Task: estimate the DFT-PBEsol result for FeNb8 (space group Fmmm) (at 8 gigapascals).
Answer: density of states within about 0.2 eV of the Fermi level 0.915 states/eV per atom

Q: What does DFT-r2SCAN give for MoW8 (space group I4/mmm)?
A: The density of states within about 0.2 eV of the Fermi level is 0.418 states/eV per atom.

Task: estimate the DFT-PBEsol result for USbAs (space group P4/nmm).
Answer: density of states within about 0.2 eV of the Fermi level 2.292 states/eV per atom, spin polarisation near the Fermi level 79.01 % and largest spin moment on one atom 1.354 μB

Q: What does LAK give for CdSnTe2 (space group P4/mmm)?
A: The density of states within about 0.2 eV of the Fermi level is 0.182 states/eV per atom and the mean Fermi velocity is 7.173 10⁵ m/s.

Q: What does vdW-DF2 give for GeNb2Se2 (space group R-3m)?
A: The density of states within about 0.2 eV of the Fermi level is 0.561 states/eV per atom.

Q: What does DFT-HSE06 give for NaBe4Bi3 (space group R-3m)?
A: The density of states within about 0.2 eV of the Fermi level is 0.080 states/eV per atom.

Task: estimate the DFT-HSE06 result for AgAlCuSc (space group F-43m).
Answer: density of states within about 0.2 eV of the Fermi level 0.280 states/eV per atom and mean Fermi velocity 7.849 10⁵ m/s

Task: estimate the DFT-r2SCAN result for Au3Mg5 (space group Cmmm).
Answer: density of states within about 0.2 eV of the Fermi level 0.270 states/eV per atom

Q: What does DFT-HSE06 give for Ir3Se2Te4 (space group C2/m) (under uniaxial strain of +1.5% in the [100] direction, other dimensions fixed)?
A: The density of states within about 0.2 eV of the Fermi level is 0.149 states/eV per atom.

Q: What does DFT-r2SCAN give for Cu2LiY2 (space group P4/mbm) (remark: doubtful)?
A: The density of states within about 0.2 eV of the Fermi level is 0.817 states/eV per atom.

Q: What does vdW-DF2 give for Al2MgSiZn (space group I4mm) (uniaxial strain ∥ [110]: +3%)?
A: The density of states within about 0.2 eV of the Fermi level is 0.323 states/eV per atom.

Task: estimate the DFT-PBEsol result for Co3Fe4Ni (space group I4/mmm).
Answer: density of states within about 0.2 eV of the Fermi level 1.067 states/eV per atom, spin polarisation near the Fermi level -74.13 % and largest spin moment on one atom 2.681 μB

Task: estimate the DFT-r2SCAN result for HgPb4Se5 (space group I4/mmm).
Answer: density of states within about 0.2 eV of the Fermi level 0.050 states/eV per atom

Task: estimate the DFT-PBEsol result for Mn3Sn (space group P63/mmc) (at 2 gigapascals).
Answer: density of states within about 0.2 eV of the Fermi level 1.072 states/eV per atom, spin polarisation near the Fermi level 25.72 %, largest spin moment on one atom 1.639 μB, magnetocrystalline anisotropy (positive for an easy axis) -0.087 meV/atom, magnetocrystalline anisotropy per volume (positive for an easy axis) -1.067 MJ/m³ and orbital moment of the most magnetic element 0.019 μB
In the lab, Mn3Sn (P63/mmc) at ambient pressure shows an ordered moment of 3 μB (for Mn, by neutron diffraction).

Task: estimate the rev-vdW-DF2 result for Re2S4Se2Ti (space group P3m1) (lattice parameters set to NbRe2S4Se2 values).
Answer: density of states within about 0.2 eV of the Fermi level 0.643 states/eV per atom

Task: estimate the DFT-r2SCAN result for Pb2FeTaO6 (space group P4/mmm) (remark: not the ground state).
Answer: density of states within about 0.2 eV of the Fermi level 0.113 states/eV per atom, spin polarisation near the Fermi level -64.25 % and largest spin moment on one atom 4.078 μB
Measurements on Pb2FeTaO6 (alloy, R3m) find an ordered moment of 3.08 μB (for Fe, 10 K, neutron powder diffraction).

Q: What does DFT-PBEsol give for C2Y3 (space group R-3m) ((11-20)-plane biaxial strain: +1.6%)?
A: The density of states within about 0.2 eV of the Fermi level is 0.366 states/eV per atom, the energy relative to the unstrained cell is 3.906 meV/atom and the mean in-plane stress, positive in tension is 1.877 GPa.

Task: estimate the DFT-PBEsol result for B2La2N2NiRh (space group P-4m2).
Answer: density of states within about 0.2 eV of the Fermi level 0.288 states/eV per atom, shear modulus (Hill average) 77.30 GPa, Young's modulus (Hill average) 202.2 GPa, elastic constant C11 252.6 GPa, elastic constant C12 138.5 GPa and elastic constant C13 128.4 GPa

Task: estimate the vdW-DF-cx result for BCo6Ga2 (space group P-62m).
Answer: density of states within about 0.2 eV of the Fermi level 1.301 states/eV per atom, spin polarisation near the Fermi level -57.10 % and largest spin moment on one atom 1.038 μB

Task: estimate the DFT (LDA) result for IrMgO6Zn2 (space group R3).
Answer: density of states within about 0.2 eV of the Fermi level 0.616 states/eV per atom

Q: What does AM05 give for BPd3Yb (space group Pm-3m)?
A: The density of states within about 0.2 eV of the Fermi level is 3.420 states/eV per atom.

Q: What does TPSS give for Pt2S2Se4Zr (space group P-3m1)?
A: The density of states within about 0.2 eV of the Fermi level is 0.138 states/eV per atom.

Task: estimate the DFT-r2SCAN result for AgCaPd (space group Imma).
Answer: density of states within about 0.2 eV of the Fermi level 0.309 states/eV per atom

Q: What does SCAN give for Fe5Pb (space group P-3m1)?
A: The density of states within about 0.2 eV of the Fermi level is 0.537 states/eV per atom, the spin polarisation near the Fermi level is -33.80 % and the largest spin moment on one atom is 2.860 μB.